| formula | space group | system | theory | result | measured |
|---|---|---|---|---|---|
| chalcopyrite CuBSe₂ | - | (001) in-plane biaxial strain of -4.5% | HSE06 | lattice parameter a 5.083 Å; cell parameter along the c axis 10.03 Å; density ρ 5.954 g/cm^3; mean NN distance 2.131 Å; shortest center-to-vertex distance in the Se coordination polyhedron 2.062 Å; longest Se bond length in the first coordination shell 2.062 Å | - |
| AlGa₆N₃As₄ | Imm2 | - | r2SCAN | lattice parameter a 3.685 Å; b 3.688 Å; cell parameter along the c axis 35.48 Å; density ρ 5.421 g/cm^3; mean NN distance 2.203 Å; shortest center-to-vertex distance in the As coordination polyhedron 2.375 Å | - |
| Ta8Nb3 | C2/m | at 1.5 GPa | r2SCAN | lattice parameter a 15.50 Å; b 4.650 Å; cell parameter along the c axis 5.475 Å; density ρ 14.53 g/cm^3; mean NN distance 2.831 Å; shortest center-to-vertex distance in the Nb coordination polyhedron 2.815 Å | - |
| Ag₄CaBa₃Se₂Te₂F₄ | I4mm | - | HSE06 | lattice parameter a 6.204 Å; cell parameter along the c axis 19.14 Å; density ρ 6.187 g/cm^3; mean NN distance 2.635 Å; shortest center-to-vertex distance in the Ag coordination polyhedron 2.773 Å; longest Ag bond length in the first coordination shell 3.148 Å | - |
| MgHfRh4Zn2 | P4/mmm | P4/mmm order with 67% unlike pairs | r2SCAN | lattice parameter a 4.300 Å; cell parameter along the c axis 6.257 Å; density ρ 10.70 g/cm^3; mean NN distance 2.652 Å | - |
| C26H12S8 | P-1 | - | rVV10 | lattice parameter a 5.987 Å; b 13.45 Å; cell parameter along the c axis 15.23 Å; density ρ 1.670 g/cm^3; mean NN distance 1.293 Å | a = 6.033, b = 13.627, c = 15.26 Å (single crystal, 113 K, single-crystal X-ray diffraction, on the paper's own axes) |
| ordered Mg₀.₈₇₅Zn₀.₁₂₅ | P6̄m2 | uniaxial strain ε = +0.5% along [11̄00] | PBEsol | lattice parameter a 6.248 Å; cell parameter along the c axis 5.020 Å; density ρ 2.312 g/cm^3; mean NN distance 3.068 Å; shortest center-to-vertex distance in the Mg coordination polyhedron 3.042 Å; longest Mg bond length in the first coordination shell 3.196 Å | - |
| Zr₅Hf₃C₄S₂O₂ | Pm | - | PBEsol | lattice parameter a 5.759 Å; b 3.317 Å; cell parameter along the c axis 11.50 Å; density ρ 8.708 g/cm^3; mean NN distance 2.319 Å; β angle of the conventional unit cell 99.71 deg | - |